| formula | symmetry | case | lab value | theory | remark | highest Γ-point phonon frequency [cm⁻¹] |
|---|---|---|---|---|---|---|
| rhombohedral ScTaC2 | R-3m | (0001) biaxial strain, ε_∥ = +1.6%, ε_⊥ = 0 | - | PET-OMAD-S (machine-learned potential) | without LO-TO splitting | 703 |
| ThTc2Si2 | I4/mmm | -0.8% biaxial strain in the (001) plane | - | PBEsol | without LO-TO splitting | 384 |
| Sr2TlAsI2 | P-6m2 | +1.5% biaxial strain in the (0001) plane | - | PET-MAD-S 1.6 (machine-learned potential) | without LO-TO splitting | 163 |
| SnSe2 | - | nanosheet, biaxially strained in plane by +1.2% | - | SevenNet-0+D3(BJ) (machine-learned potential) | without LO-TO splitting | 192 |
| rocksalt ZrN | Fm-3m | (001) biaxial strain, ε_∥ = +2%, ε_⊥ = 0 | - | LDA | without LO-TO splitting | 512 |
| hexagonal K3Cl2I | P-6m2 | - | - | LDA | without LO-TO splitting | 195 |
| fluorite-type Al2Cu | Fm-3m | -3% biaxial strain parallel to (001) | - | PBEsol+D3(BJ) | without LO-TO splitting | 349 |
| B20 CoSi | - | -2% biaxial strain parallel to (001) | unstrained CoSi (P213): highest zone-centre phonon = 420 cm⁻¹ (single crystal, infrared reflectivity) | PBEsol | without LO-TO splitting | 468 |
| rhombohedral LaBiSc2O6 | R32 | - | - | MACE-MPA-0 (machine-learned potential) | without LO-TO splitting | 647 |
| CsPbBr2I | P4/mmm | - | - | PBEsol | without LO-TO splitting | 89 |
| orthorhombic TaW2 | Fmmm | +0.75% biaxial strain parallel to (001) | - | SevenNet-0 (machine-learned potential) | without LO-TO splitting | 170 |
| hexagonal WOSe | P-6m2 | -4.5% [0001] uniaxial strain, lateral dimensions fixed | - | rev-vdW-DF2 | without LO-TO splitting | 675 |
| cubic Li3Sb | Fm-3m | - | - | MACE-MPA-0 (machine-learned potential) | without LO-TO splitting | 335 |
| hexagonal NaHgP | P6_3mc | - | - | PBE | without LO-TO splitting | 237 |
| rhombohedral MgScAlO4 | R3m | +1% biaxial strain parallel to (0001) | unstrained MgScAlO4 (alloy, R-3m): highest zone-centre phonon = 840 cm⁻¹ (polarised Raman scattering) | PBE | without LO-TO splitting | 706 |
| trigonal GaAl2Sb2As | P3m1 | - | - | PBEsol+D3(BJ) | without LO-TO splitting | 367 |
| rhombohedral GeSi3 | R3m | P = 4 GPa | Si0.75Ge0.25 (diamond-type random alloy, Fd-3m): highest zone-centre phonon = 502 cm⁻¹ (film, 300 K, Raman scattering) | SCAN | without LO-TO splitting | 527 |
| Ta4GeC3 | P-43m | - | - | PET-OMAD-S (machine-learned potential) | without LO-TO splitting | 683 |
| rhombohedral AgCoO2 | R-3m | - | - | PBEsol | without LO-TO splitting | 625 |
| tetrataenite (NiFe) | - | P = 3 GPa | - | EAM (force field) | without LO-TO splitting | 528 |
| rhombohedral In2TeS | R-3m | - | - | MACE-MPA-0 (machine-learned potential) | without LO-TO splitting | 107 |
| wurtzite AlAs | - | fixed GaAs cell | unstrained AlAs (zinc blende, F-43m): highest zone-centre phonon = 363 cm⁻¹ (Raman) | PBEsol | without LO-TO splitting | 362 |
| tetragonal CuPTe2 | P-4m2 | - | - | SevenNet-0 (machine-learned potential) | without LO-TO splitting | 251 |
| KMgH3 | Pm-3m | +0.75% biaxial strain in the (001) plane | - | PBEsol | without LO-TO splitting | 1238 |